Computed values

HgIn2S4 (I-4)
functional: HSE06@PBE
calculated lowest direct band-gap energy E_dir: 2.008 eV
experiment: HgIn2S4 (Fd-3m): smallest direct gap 1.75 eV (optical reflection)

CuGaSTe (I212121), -2.4% biaxial strain in the (010) plane, other dimensions held
functional: PBEsol
calculated lowest direct band-gap energy E_dir: 0.304 eV

Ta2AgNaO6 (R3, rhombohedral)
functional: PBE
calculated lowest direct band-gap energy E_dir: 2.109 eV

wurtzite GaN (P63mc, hexagonal), (0001) plane strained biaxially by -0.75%
functional: GW (G₀W₀@PBE)
calculated lowest direct band-gap energy E_dir: 2.884 eV
experiment: unstrained GaN (2H, P63mc): band gap 3.4 eV

PbCaF4 (R-3m, rhombohedral)
functional: HSE06@PBE
calculated lowest direct band-gap energy E_dir: 6.214 eV

HfSSe (P3m1, trigonal), (0001) plane strained biaxially by +0.5%
functional: GW (G₀W₀@LDA)
calculated lowest direct band-gap energy E_dir: 2.345 eV

beta-SnS, +1.6% uniaxial deformation along [001]
functional: LDA
remark: doubtful
calculated lowest direct band-gap energy E_dir: 0.913 eV
experiment: unstrained SnS (alpha-SnS, orthorhombic Pnma): smallest direct gap 1.39 eV (single crystal, 27 K, spectroscopic ellipsometry)

rhombohedral GeTe
functional: r2SCAN
calculated lowest direct band-gap energy E_dir: 0.860 eV

hexagonal perovskite MgCsCl3, uniaxially strained by +1.5% along [0001], zero transverse strain
functional: r²SCAN+rVV10
calculated lowest direct band-gap energy E_dir: 6.091 eV
experiment: unstrained MgCsCl3 (P63/mmc): band gap 8.5 eV

Ge8S3Se3Te2 (Pm)
functional: revTPSS
calculated lowest direct band-gap energy E_dir: 0.410 eV

Al2O3 (R3m)
functional: HSEsol
calculated lowest direct band-gap energy E_dir: 5.859 eV
experiment: Al2O3 (sapphire, R-3c): band gap 9.25 eV

wurtzite AlN (P63mc, hexagonal), (0001) plane strained biaxially by -0.5%
functional: GW (G₀W₀@PBE)
calculated lowest direct band-gap energy E_dir: 5.612 eV
experiment: unstrained AlN (P63mc): band gap 6.23 eV (300 K)

AlIn3N4 (Pm, monoclinic), uniaxially strained by -2.25% along [010], zero transverse strain
functional: PBE
calculated lowest direct band-gap energy E_dir: 0.271 eV

SnZrSr2O6 (I4/m, tetragonal)
functional: HSE06@PBE
calculated lowest direct band-gap energy E_dir: 6.126 eV

4H-ZnS (P63mc, hexagonal), initial structure: P63mc, variant 2
functional: PBEsol
calculated lowest direct band-gap energy E_dir: 2.123 eV
experiment: band gap 3.85 eV (4H)

Li2As3 (C2/m, monoclinic), constrained to the Li2P3 lattice
functional: LAK
calculated lowest direct band-gap energy E_dir: 1.102 eV